orthorhombic SrHfO3 (Pnma) / GW (G₀W₀@HSE06) / computed widest gap in the density of states around EF 6.388 eV / computed energy of the lowest unoccupied state relative to the highest occupied state 6.388 eV; vs measured: SrHfO3 (Pnma): band gap 6.1 eV (film, spectroscopic ellipsometry)
Fe2Sn3Pb (Fmm2) / DFT-PBEsol / computed electronic band gap 0.0 eV
(100) HfTi2Al2 surface (P4/mbm), 14.7 Å film / DFT (r2SCAN) / workfunction 3.9 eV
SrCaIr2In8 (Pmm2) / vdW-DF2 / volume 27 A^3/atom